Calculated properties

W₂MoSe₂Te₄ [P3m1] was studied in r2SCAN+rVV10, where its calculated band gap equals 0.41 eV. Within HSE, Ga₂AlN₃ [C222] is found to have a calculated band gap of 3.83 eV. Experimentally, Ga2AlN3 (alloy, P63mc) has a band gap of 4.09 eV (film, photoluminescence peak).